Simulation summary

Task: estimate the DFT (r2SCAN) result for orthorhombic perovskite GaO3Sm.
Answer: highest zone-centre vibrational wavenumber excluding the longitudinal-optical (LO) shift 686 cm⁻¹, scattering efficiency S of the strongest band at Raman shifts from 120 to 400 cm⁻¹ 28.3 10⁻⁹ per cm and steradian, area of the most intense Raman band in the 120–400 cm⁻¹ range as a percentage of the full-spectrum area 15 % and total Raman scattering efficiency in the 120–400 cm⁻¹ range (excluding LO modes) 140.7 10⁻⁹ per cm and steradian

Task: estimate the r2SCAN+rVV10 result for Bi2CdSi [#122] (remark: without scattering by electrons; metallic, and in good metals electrons carry most of the heat; the lattice part leaves out scattering by electrons, so may be too high).
Answer: lattice thermal conductivity along the a axis at room temperature from the Boltzmann transport equation with r2SCAN 1.26 W/m-K, lattice thermal cond. κ_latt ∥ b (T = 300 K, r2SCAN, Boltzmann eq.) 1.26 W/m-K, κph ∥ c (300 K, BTE, r2SCAN) 1.04 W/m-K, average lattice thermal conductivity κL at room temperature without isotope scattering (Boltzmann transport equation, r2SCAN) 1.19 W/m-K and largest eigenvalue of κ_lat (r2SCAN, phonon BTE, T = 300 K) 1.26 W/m-K

Q: What does AMSET without the carriers' screening of phonons (r2SCAN's bands fitted to HSE06's, with spin-orbit coupling) give for ordered MgSe0.5S0.5 [#115]?
A: The AMSET electron drift mobility at T = 900 K is 25 cm²/(V s), the (S²σ)_max (n-type, T = 900 K, AMSET) is 4.0 μW/(cm K²), the AMSET-predicted Seebeck coefficient α at 900 K for 10¹⁹ cm⁻³ electron doping is -271 μV/K, the maximum figure of merit zT under electron doping at 900 K using an assumed lattice thermal conductivity is 0.26, the AMSET electron mobility along the second-best axis at 900 K is 24 cm²/(V s) and the intrinsic electron–polar-phonon scattering rate at 900 K is 237.2 per ps.

Q: What does AMSET (on r2SCAN's bands) give for Al2BaS2Se2 [#66]?
A: The electron drift mobility in the photodiode is 16.7 cm²/(V s) and the hole drift mobility in the photodiode is 9.7 cm²/(V s).

Q: What does DFT (r2SCAN) give for K3NbO8 [#121]?
A: The mean atomic volume is 15.0 Å³ per atom.

Task: estimate the hybrid DFT (HSE06) result for PbGa2O4 [Ama2].
Answer: calculated E_gap 4.78 eV

Task: estimate the DFT (r2SCAN) result for Pt5Au4 intermetallic [#139].
Answer: bulk modulus B0 214 GPa

Q: What does PBE0 give for Y3GaO6 (yttrium gallium oxide) [#36]?
A: The εs is 13.4.

Q: What does DFT (r2SCAN) give for SiTeY2 [#166]?
A: The MFP below which phonons contribute 50% of κ_lat at room temperature (r²SCAN, BTE) is 42.8 nm and the 4ph scattering rate Γ_4ph normalised by the total rate for heat-carrying modes at room temperature (BTE with r2SCAN force constants) is 13.5 %.

Q: What does DFT (r2SCAN) give for a (100)-oriented surface of TiSnO4 (titanium tin oxide) [#35]?
A: The γ_surf is 1.24 J m-2.

Task: estimate the DFT (r2SCAN) result for CaZn2P2 (calcium zinc phosphide) [#164].
Answer: bulk modulus B0 74 GPa

Q: What does DFT (r2SCAN) give for VO2(M1) [P21/c] (no spin)?
A: The calculated E_gap is 0.33 eV.
When VO2 (P21/c) is measured, the band gap is 0.6 eV (298 K).

Q: What does DFT (r2SCAN) give for BaO4Te [#14]?
A: The mean atomic volume is 16.9 Å³ per atom.
As measured, it has a volume of 16.71 Å³/atom (295 K, diffraction).

Task: estimate the hybrid DFT (HSE06) result for Bi3InO6 (bismuth indium oxide) [#148].
Answer: calculated smallest direct gap 3.42 eV

Task: estimate the DFT (r2SCAN) result for ordered Ga0.75Al0.25Bi (110) [#215].
Answer: γ_surf 0.42 J m-2

Q: What does DFT (r2SCAN) give for MnB [Cmcm]?
A: The calculated E_gap is 0.00 eV.
Measurements on MnB (Pnma) find a band gap of 0 eV (a metal, no gap).

Task: estimate the HSE06, on the structure from r2SCANh result for chalcopyrite As2MgSn.
Answer: ion-clamped dielectric constant from the HSE06 hybrid functional 9.22

Q: What does DFT (r2SCAN) give for GeO20Sb12 [#197]?
A: The calculated E_gap is 2.70 eV.

Task: estimate the DFT (r2SCAN) result for a (100)-oriented surface of Ti3Fe5P4 (titanium iron phosphide) [#6].
Answer: γ_surf 2.14 J m-2

Task: estimate the DFT (r2SCAN) result for Bi2O5S [#1].
Answer: bulk modulus B0 49 GPa

Q: What does DFT (r2SCAN) give for ScCrO3 (scandium chromium oxide) [#62]?
A: The mean atomic volume is 9.9 Å³ per atom.

Q: What does DFT (r2SCAN) give for the (311) surface of C15 LaMg2 [Fd-3m]?
A: The γ_surf is 0.87 J m-2.

Task: estimate the ensemble Monte Carlo (on r2SCAN's valleys corrected by HSE06) result for orthorhombic AsZn (remark: with couplings borrowed from higher states).
Answer: drop in electron drift velocity from its peak to its value at twice the peak field 15 %, peak electron drift velocity 0.77 10⁷ cm/s, field E at which electron vd reaches 90% of v_max 17 kV/cm, longitudinal electron mobility (∥ E, Monte Carlo) 600 cm²/(V s), mean electron energy ⟨E⟩ (F = 100 kV/cm) 0.441 eV and mean electron velocity over the first 50 nm of travel (E = 100 kV/cm) 1.54 10⁷ cm/s

Task: estimate the ensemble Monte Carlo (on r2SCAN's valleys corrected by HSE06, with an input set by hand) result for MgZn2S3 (magnesium zinc sulfide) [#36] (bands: hse06, direction: fastest, kelvin: 300, field: 100, length: 50, mass: 0.23, screening: 0.089) (remark: with an input chosen by hand).
Answer: peak electron drift velocity 1.70 10⁷ cm/s, field E at which electron vd reaches 90% of v_max 94 kV/cm, field strength at which the electron drift velocity vd peaks 120 kV/cm, drop in electron drift velocity from its peak to its value at twice the peak field 37 %, electron drift velocity vd at E = 100 kV/cm 1.59 10⁷ cm/s and mean electron energy ⟨E⟩ (F = 100 kV/cm) 0.169 eV

Q: What does DFT (r2SCAN) give for a (131)-oriented surface of Sc4HgS2 (scandium mercury sulfide) [#63]?
A: The γ_surf is 1.12 J m-2.

Task: estimate the hybrid DFT (HSE06) result for Ba6HfO8 [Fm-3m] (temperature: 300).
Answer: lattice contribution to the thermal conductivity at room temperature, maximum over all directions (Boltzmann transport, HSE06) 1.70 W/m-K, direction-averaged LTC in the isotopically pure limit at room temperature (phonon BTE at the HSE06 level) 1.71 W/m-K, four-phonon scattering fraction for heat-carrying phonons at room temperature (BTE, HSE06) 14.0 %, phonon mean-free-path at a normalised accumulated thermal conductivity of 0.5 at room temperature (Peierls–Boltzmann equation, HSE06) 4.9 nm, phonon thermal conductivity along a at room temperature from the BTE with HSE06 force constants 1.70 W/m-K and HSE06-BTE κl ∥ b at room temperature 1.70 W/m-K

Task: estimate the DFT (r2SCAN) result for TaNbO4 [P21].
Answer: shear modulus μ 88 GPa and Young's modulus E 236 GPa

Q: What does r2SCAN+rVV10 give for CsErCdTe3 (cesium erbium cadmium telluride) [#63]?
A: The largest eigenvalue of κ_lat (r2SCAN, phonon BTE, T = 300 K) is 1.63 W/m-K.

Task: estimate the DFT (r2SCAN) result for the (001) surface of Zr2Fe2Ni5 [C2/m].
Answer: γ_surf 2.15 J m-2

Task: estimate the G0W0@r2SCAN result for ZrCoGe2 (zirconium cobalt germanide) [#63] (start: r²SCAN).
Answer: hot-electron lifetime at 2 eV (G0W0) 8.52 fs, single-shot GW inelastic MFP of excited electrons at 2 eV 2.7 nm, inelastic lifetime τ of 2 eV holes in the G0W0 approximation 5.3 fs, inelastic mean free path (IMFP) of 2 eV holes from G₀W₀ 0.9 nm and single-shot GW inelastic MFP of excited electrons at 5 eV 0.9 nm

Q: What does Boltzmann equation in r2SCAN, with Sn's mass set to 178.5 give for TiSn2O6 (titanium tin oxide) [#136] (temperature: 300, mass of: Sn, mass: 178.5)?
A: The share of κ_lat due to interband phonon tunnelling at room temperature (r2SCAN, Boltzmann equation, mass substitution on one element) is 2.39 %, the 4-phonon to total scattering rate ratio τ_4ph⁻¹/τ_tot⁻¹ for heat-carrying modes with one element's mass rescaled (phonon BTE, r2SCAN, 300 K) is 3.7 %, the mean free path Λ50 at which the normalized cumulative κ_lat reaches 0.5 (r²SCAN BTE, one element's mass modified, T = 300 K) is 77.7 nm, the κL along a at room temperature (BTE, r2SCAN, one element's mass modified) is 16.72 W/m-K, the b-axis lattice thermal conductivity at room temperature (BTE, r2SCAN) with the atomic mass of one element changed is 16.72 W/m-K and the r²SCAN Boltzmann transport lattice thermal conductivity κ_lat along c at room temperature with an artificial mass for one element is 19.09 W/m-K.

Task: estimate the DFT (r2SCAN) result for CuAlOTe [P4/nmm].
Answer: absorption length at 30.4 nm (TDDFT) 31.6 nm, absorption length at 58.4 nm (TDDFT) 14.8 nm, 30.4 nm reflectivity calculated with time-dependent DFT 0.28 % and 58.4 nm reflectivity calculated with time-dependent DFT 7.2 %